First-principles data

With DFT-LDA, we obtain for AlInN2 [P4/mmm] (at 3 GPa) a calculated minimum direct band gap of 2.734 eV. Measurements on Al0.5In0.5N (alloy, wurtzite, P63mc) find an optical gap of 2.56 eV (film, sputtered on sapphire, degenerate n-type 10^20-10^21 cm-3, Burstein-Moss shifted).

With HSE06@PBE, we obtain for AlGa5N6 [Cm] ([010] axis strained uniaxially by -3.6%) a calculated minimum direct band gap of 3.224 eV.

With RPBE, we obtain for ordered W0.5Mo0.5O3 [P4cc] (-0.5% biaxial strain parallel to (100)) a calculated minimum direct band gap of 0.846 eV.

With optB88-vdW, we obtain for LaYAl2O6 [P4/mmm] (at 2.5 GPa) a calculated minimum direct band gap of 3.620 eV.

Calculations on ordered YSc0.5In0.5N2 [R-3m] with GGA-PBE yield a calculated minimum direct band gap of 1.496 eV.

Calculations on SnSi6C7 [R3m] with GGA-PBE yield a calculated minimum direct band gap of 2.195 eV.

Calculations on Y2O3 [R-3c] with PBE0@PBE yield a calculated minimum direct band gap of 7.064 eV. In the lab, Y2O3 (cubic, Ia-3) shows a band gap of 5.6 eV.

Calculations on ordered Ge0.125Si0.875C [P3m1] ([0001] axis strained uniaxially by -1.5%) with HSE06@PBE yield a calculated minimum direct band gap of 4.325 eV.

With GGA-PBE, we obtain for ZrO2 [Pca21] (+2.4% uniaxial strain along [001]) a calculated minimum direct band gap of 3.916 eV. As measured, unstrained ZrO2 (monoclinic, P21/c) has a smallest direct gap of 5.3 eV (electron energy loss spectroscopy).

With GW (G0W0@PBE), we obtain for ordered Hf0.5Zr0.5O2 [P-4m2] (-0.5% biaxial strain parallel to (110)) a calculated minimum direct band gap of 5.886 eV.

With DFT-LDA, we obtain for TaNbO5 [Pmm2] (+1.2% shear strain between [100] and [010]) a calculated minimum direct band gap of 2.583 eV.

Calculations on antifluorite Li2Se with GGA-PBE yield a calculated minimum direct band gap of 3.501 eV.

With DFT-LDA, we obtain for GaS [R-3m] a calculated minimum direct band gap of 1.261 eV. In experiments on GaS (3-layer polytype, R-3m), the band gap is 2.55 eV (film, room-temperature photoluminescence).

Calculations on an atomically thin sheet of Bi2PCl2I with revPBE+D3(BJ) yield a calculated minimum direct band gap of 1.320 eV.

Calculations on CdZn2O3 [P3m1] with PBE0@PBE yield a calculated minimum direct band gap of 2.084 eV.

With GGA-PBE, we obtain for Y2O2Se [P-3m1] (with the lattice vectors of La2O2Se) a calculated minimum direct band gap of 1.943 eV.